First-principles data

r²SCANh predicts that AuRbCl4 [C2/c] has a cell parameter a of 12.434 Å, a cell parameter along the b axis of 5.886 Å, a c-axis length of 9.977 Å and a lattice parameter β of 101.34 deg. In experiments on it, b = 5.902 Å (crystal structure determination, on the paper's own axes).
LDA predicts that IrNb3 [Pm-3n] has a cell parameter a of 5.081 Å. Experiment gives it a = 5.136 Å (Cr3Si type (A15)).
r²SCAN-L predicts that WCl4 [C2/m] has a cell parameter a of 12.123 Å, a cell parameter along the b axis of 6.461 Å, a c-axis length of 8.261 Å and a lattice parameter β of 130.90 deg. Measurements on it find a = 11.782, b = 6.475, c = 8.062 Å (single crystal, single-crystal X-ray diffraction, on the paper's own axes).
RPBE predicts that CsCl-type AgSc has a cell parameter a of 3.479 Å. In experiments on it, a = 3.412 Å (experimental lattice constant quoted from earlier work).
PBE predicts that Mg4Nb2O9 [P-3c1] has a cell parameter a of 5.206 Å and a c-axis length of 14.149 Å. As measured, it has a = 5.171 Å (Nb2Mn4O9 type).
HSE06+D3 gives hP12-WB2 [P63/mmc] a cell parameter a of 2.976 Å and a c-axis length of 13.786 Å. As measured, WB2 (P63/mmc) has a = 2.986, c = 13.887 Å (polycrystal, Guinier X-ray powder diffraction).
PBE+D3 predicts that beta-SrCN2 has a cell parameter a of 3.964 Å and a c-axis length of 15.148 Å. Measurements on it find a = 3.973, c = 15.028 Å (293 K, diffraction).
rev-vdW-DF2 predicts that chalcopyrite AgFeSe2 [I-42d] has a cell parameter a of 5.879 Å and a c-axis length of 10.880 Å.
HSE06+D3 predicts that Sn3HgCs2Se8 [P212121] has a cell parameter a of 7.868 Å, a cell parameter along the b axis of 12.348 Å and a c-axis length of 18.328 Å. When Sn3HgCs2Se8 (P212121) is measured, a = 7.92, b = 12.666, c = 18.538 Å (293 K, diffraction, on the paper's own axes).
r2SCAN predicts that FeSi-type ReSi has a cell parameter a of 4.766 Å. When it is measured, a = 4.775 Å (FeSi type).
SCAN gives zinc-blende AlAs [F-43m] a cell parameter a of 5.670 Å. Experimentally, AlAs (F-43m) has a = 5.662 Å.
PBE0 predicts that A15 GaMo3 [Pm-3n] has a cell parameter a of 4.916 Å. In the lab, GaMo3 (Pm-3n) shows a = 4.943 Å (β-W type).
r2SCAN predicts that monoclinic Ga2Se3 has a cell parameter a of 6.727 Å, a cell parameter along the b axis of 11.829 Å, a c-axis length of 6.696 Å and a lattice parameter β of 108.60 deg. In experiments on Ga2Se3 (Cc), a = 6.661, b = 11.652, c = 6.649 Å (X-ray powder diffraction, on the paper's own axes).
PBE+D3 predicts that olivine NiLiPO4 (remark: D3 may have made this false) has a cell parameter a of 10.020 Å, a cell parameter along the b axis of 5.853 Å and a c-axis length of 4.680 Å. Measurements on it find a = 10.036, b = 5.856, c = 4.676 Å (powder X-ray diffraction, on the paper's own axes).
revTPSS predicts that La3Si2 [P4/mbm] has a cell parameter a of 7.892 Å and a c-axis length of 4.390 Å. Measurements on it find a = 7.87, c = 4.5 Å.
r²SCAN+D3 gives orthorhombic perovskite ScTbO3 a cell parameter a of 5.714 Å, a cell parameter along the b axis of 7.882 Å and a c-axis length of 5.419 Å. When it is measured, a = 5.73, b = 7.916, c = 5.464 Å (orthorhombic perovskite, Pnma setting, powder X-ray diffraction, on the paper's own axes).
BLYP gives CsYZnSe3 [Cmcm] a cell parameter a of 4.282 Å, a cell parameter along the b axis of 16.693 Å and a c-axis length of 11.261 Å. In the lab, it shows a = 4.141, b = 15.815, c = 10.928 Å (153 K, diffraction, on the paper's own axes).
LAK gives NiLaC2 [Amm2] a cell parameter a of 4.051 Å, a cell parameter along the b axis of 4.580 Å and a c-axis length of 6.234 Å. As measured, it has a = 3.956, b = 4.563, c = 6.204 Å (on the paper's own axes).
revTPSS gives AuI [P42/ncm] a cell parameter a of 4.212 Å and a c-axis length of 15.018 Å. In experiments on AuI (P42/ncm), a = 4.36 Å (AuI type, tetragonal).
SCAN gives Ni3Sn-type CdMg3 a cell parameter a of 6.210 Å and a c-axis length of 5.022 Å. When it is measured, a = 6.26, c = 5.07 Å (DO19).
r2SCAN gives NiAs-type MnAs a cell parameter a of 3.751 Å and a c-axis length of 5.710 Å. When it is measured, a = 3.71, c = 5.69 Å (NiAs type).
vdW-DF-cx predicts that fcc Ca [Fm-3m] has a cell parameter a of 5.467 Å. In the lab, it shows a = 5.58 Å.
rVV10 predicts that cubic LuH2 has a cell parameter a of 5.040 Å. When it is measured, a = 5.034 Å (fluorite, 298 K).
HSE06 gives alpha-IrLi2O3 a cell parameter a of 5.178 Å, a cell parameter along the b axis of 8.794 Å, a c-axis length of 5.116 Å and a lattice parameter β of 110.29 deg. Experiment gives it a = 5.17, b = 8.937, c = 5.123 Å (powder XRD, on the paper's own axes).